Calculated properties

With rev-vdW-DF2, we obtain for Hf3NbCN3 (Immm) (on the lattice of Hf3ZrCN3) a calculated energy gap of 0.00 eV. Calculations on tetragonal MnFe2Co3 (P4/mmm, tetragonal) (ε_biax = +2.4% in the (110) plane, all other strains zero) with HSE06 yield a calculated energy gap of 0.00 eV. With HSEsol, we obtain for triclinic Cu3As2O8 (P-1, triclinic) (remark: not the ground state) a calculated energy gap of 3.23 eV. Calculations on monoclinic ordered Sn0.25Ge0.75S (Pm, monoclinic) with HSE06 yield a calculated energy gap of 1.51 eV. In the lab, Sn0.25Ge0.75S (Pnma) shows a band gap of 1.4 eV (nanostructure, diffuse reflectance). With DSH, we obtain for trigonal BaHOBr (P3m1, trigonal) a calculated energy gap of 7.03 eV. Calculations on trigonal Mg2H2O3 (P-3m1, trigonal) (-3% strain applied along the [11-20] axis) with r2SCAN+D3(BJ) yield a calculated energy gap of 4.88 eV. Calculations on monoclinic Ba2CdCaSe4 (P2/m, monoclinic) with HISS yield a calculated energy gap of 2.71 eV. With r2SCAN+D3(BJ), we obtain for AgCu2AsTe4 (I-42m) (-0.8% biaxial strain in the (001) plane) a calculated energy gap of 0.00 eV. Calculations on monoclinic ordered Cs1.5Rb0.5AuP (Pm, monoclinic) with revM11 yield a calculated energy gap of 5.41 eV. With GGA-PBEsol, we obtain for Hg6S3Se2Te (P-4m2) a calculated energy gap of 0.00 eV. Calculations on cubic MgYPdRh (F-43m, cubic) (constrained to the MgYPdAg lattice) with GGA-PBEsol yield a calculated energy gap of 0.00 eV. Calculations on tetragonal BaCuGa (P4/nmm, tetragonal) (constrained to the BaPdGa lattice) with HISS yield a calculated energy gap of 0.00 eV. With HSE06, we obtain for tetragonal Al3N2P (I-4m2, tetragonal) a calculated energy gap of 0.91 eV. With HSE06, we obtain for tetragonal SrZnGaGe2 (I-4m2, tetragonal) a calculated energy gap of 0.00 eV. With HSE06, we obtain for hexagonal ZrGaSi (P-6m2, hexagonal) a calculated energy gap of 0.00 eV. With TASK, we obtain for tetragonal Li2HgPbO4 (I-42m, tetragonal) a calculated energy gap of 1.23 eV.